| formula | symmetry | functional | remark | volume [Å³ per atom] | experiment |
|---|---|---|---|---|---|
| rhombohedral F₃Fe | R-3c, rhombohedral | PET-OMat-S (machine-learned potential) | not the ground state | 13.7 | volume = 12.98 Å³/atom (diffraction) |